Simulation summary

Calculations on YZn3Ga2 (Immm) with DFT-r2SCAN yield an average volume per atom of 17.8 Å^3/atom.

With r2SCAN+rVV10, we obtain for BaBi5 (Immm) a bare Drude plasma energy of 5.42 eV, a lowest of the three principal unscreened plasma energies of 4.37 eV, a position of the lowest plasmon resonance of 11.72 eV, a Q_LSP (−ε′/ε″) at 633 nm of 0.65, a solar absorptance at zero transmittance of 28 % and a luminous transmittance of a 10 nm thick film of 24 %.

With r2SCAN+rVV10, we obtain for Sb3SeBr4Cl3 (P3m1) a normalized first moment of the occupied Br 4p projected density of states about the VBM of -2.19 eV, a chlorine 3p occupation number per atom of 5.4 and a normalized first moment of the occupied Cl 3p projected density of states about the VBM of -2.82 eV.

Calculations on La3Ga2Si2 (C2/m) with DFT-r2SCAN yield a minimum Ga–Si interatomic distance of 2.49 Å and a minimum La–Ga interatomic distance of 3.10 Å.

Calculations on C7H9LiO9S (P-1) with r2SCAN+rVV10 shifted to the HSE06 gap yield a lowest photon energy with direct absorption coefficient α_dir ≥ 1 μm⁻¹ of 4.08 eV, a calculated onset–gap separation (E_onset − E_gap) of 0.07 eV, a lowest photon energy with direct absorption coefficient α_dir ≥ 10 μm⁻¹ of 4.32 eV, a direct contribution to the absorption coefficient at 589 nm of 0.00 per μm and a η_max of an ideal 0.5 μm thick solar cell (direct transitions only) of 0.0 %.

With DFT-r2SCAN, we obtain for LaNi3Sn2 (P-62m) a tin 5s occupation number per atom of 1.4, a band center ε_5s − EF of occupied Sn states of -8.04 eV, a tin 5p occupation number per atom of 3.0 and a band center ε_5p − EF of occupied Sn states of -3.20 eV.

With DFT-r2SCAN, we obtain for PdSiSb (P21/c) a mean atoms-in-molecules (AIM) charge on Pd of -0.72 e, a mean atoms-in-molecules (AIM) charge on Si of 0.52 e and a mean atoms-in-molecules (AIM) charge on Sb of 0.20 e.

Calculations on Ag2In (I4/mmm) with DFT-r2SCAN yield an electronic density of states at the Fermi level N(EF) of 0.26 per eV per atom.

With DFT-r2SCAN, we obtain for FeCoSi2 (P21) a mean atoms-in-molecules (AIM) charge on Fe of -0.32 e, a mean atoms-in-molecules (AIM) charge on Co of -0.47 e and a mean atoms-in-molecules (AIM) charge on Si of 0.40 e.

Calculations on Sc6Mg2Fe (Amm2) with DFT-r2SCAN yield an average volume per atom of 23.2 Å^3/atom.

With DFT-r2SCAN, we obtain for cubic SZO (Pm-3m) a ∂Eg/∂p of 15.3 meV/GPa, a calculated change in band gap per unit volumetric strain of -2.54 eV, a calculated V(∂Eg^dir/∂V) of -1.15 eV and a bulk modulus of 166 GPa. In the lab, SrZrO3 (Pnma) shows a bulk modulus of 157 GPa (powder, quoted from McKnight et al. and Knight and Bull).

Calculations on BiFeOTe2 (P1) with DFT-r2SCAN yield an average volume per atom of 23.2 Å^3/atom.

With DFT-r2SCAN, we obtain for Ti2NiPtSn2 (Pm) an elastic stiffness C46 of 4.2 GPa.

Calculations on RbCuMnS3 (P21/m) with DFT-r2SCAN yield a mean atoms-in-molecules (AIM) basin volume for Rb of 26.9 Å³, a mean atoms-in-molecules (AIM) basin volume for Cu of 12.0 Å³, a mean atoms-in-molecules (AIM) basin volume for Mn of 9.6 Å³ and a mean atoms-in-molecules (AIM) basin volume for S of 26.3 Å³.

With DFT-r2SCAN, we obtain for ErBi2O4Br (P4/mmm) a me* in the ab plane of 0.22 m_e and a conduction-band effective mass along c of 0.46 m_e.

Calculations on NaZrBr4 (P2/m) with r2SCAN+rVV10 yield a hole density-of-states effective mass of 6.2 m_e and a VB effective density of states at 300 K of 3.9e+20 cm^-3.

Calculations on GdBiCr2O8 (Imm2) with r2SCAN+U shifted to the HSE06 gap yield a RI (long-wavelength limit) of 2.33, a clamped-ion dielectric permittivity ε(∞) of 5.44, an optical constant n at 589 nm of 2.56, a Δn (long-wavelength limit) of 0.244, an optical anisotropy Δn (589 nm) of 0.191 and a lowest photon energy with direct absorption coefficient α_dir ≥ 1 μm⁻¹ of 1.95 eV.

Calculations on C14H20CuN4O12Zn (P-1) with r2SCAN+rVV10 yield a spin splitting between the valence band edges of 0.51 eV and a CBM offset between the two spin channels of 0.00 eV.

Calculations on YPd5Ga (P4/mmm) with DFT-r2SCAN yield a minimum Pd–Ga interatomic distance of 2.52 Å and a minimum Y–Pd interatomic distance of 2.89 Å.

With DFT-r2SCAN, we obtain for Ir2ZrAl (P4/mmm) an Im ε_inter at ħω = 3 eV of 17 and an Im ε_inter at ħω = 5 eV of 13.

With DFT-r2SCAN, we obtain for Mg4Rh7Ge6 (Im-3m) an electronic density of states at the Fermi level N(EF) of 0.42 per eV per atom.

Calculations on ScWC2 (R-3m) with DFT-r2SCAN yield an average volume per atom of 11.1 Å^3/atom.

With r2SCAN+SOC, we obtain for NaInTeSe (Cc) a valence-band spin splitting Δv of 35 meV, a valence-band spin-splitting coefficient α of 0.39 eV Å, a spin-orbit-induced spin splitting in the conduction band of 6 meV and a SOC-induced spin-splitting parameter α (conduction band) of 0.30 eV Å.

With DFT-r2SCAN, we obtain for Mn2CoAu (P4/mmm) an Im ε_inter at ħω = 3 eV of 18 and an Im ε_inter at ħω = 5 eV of 5.2.

Calculations on Bi2S2ICl (Pmm2) with r2SCAN+rVV10 yield a ∂Eg/∂p of -136 meV/GPa, a calculated change in band gap per unit volumetric strain of 2.44 eV, a calculated V(∂Eg^dir/∂V) of 2.76 eV and a bulk modulus of 17.9 GPa.

With r2SCAN+rVV10, we obtain for CsRb2Ag3P2 (R-3m) a calculated band gap of 1.51 eV.

Calculations on BaSr2In (Immm) with DFT-r2SCAN yield a net magnetic moment μ of 0.19 μB/atom.

With DFT-r2SCAN, we obtain for Ag2PdCl2F2 (Cmce) a silver 4d occupation number per atom of 9.9, a normalized first moment of the occupied Ag 4d projected density of states about the VBM of -1.98 eV, a palladium 4d occupation number per atom of 8.6, a normalized first moment of the occupied Pd 4d projected density of states about the VBM of -2.33 eV, a chlorine 3p occupation number per atom of 5.4 and a normalized first moment of the occupied Cl 3p projected density of states about the VBM of -3.78 eV.

With r2SCAN+rVV10, we obtain for nickel perchlorate (R-3) a Weiss temperature θW of 5.9 K.

Calculations on C20H12CuN2O4 (C2/c) with r2SCAN+rVV10 yield an effective mass of electrons in the layer plane of 9.6 m_e, an n-type DOS effective mass of 5.1 m_e, an effective density of states in the conduction band at 300 K of 2.9e+20 cm^-3, an energy separation to the next conduction band of the same spin of 0.00 eV, an energy of the opposite-spin conduction band minimum above the CBM of 0.28 eV and a hole density-of-states effective mass of 11 m_e.

Calculations on Ba2NbN3 (Cmce) with DFT-r2SCAN yield a CBM effective mass of 0.86 m_e.

With r2SCAN+rVV10 shifted to the HSE06 gap, we obtain for Rb5PSe4Cl2 (Amm2) a RI (long-wavelength limit) of 1.82, a clamped-ion dielectric permittivity ε(∞) of 3.33, an optical constant n at 589 nm of 1.88, a Δn (long-wavelength limit) of 0.003, an optical anisotropy Δn (589 nm) of 0.001 and an Abbe number (νd) of 18.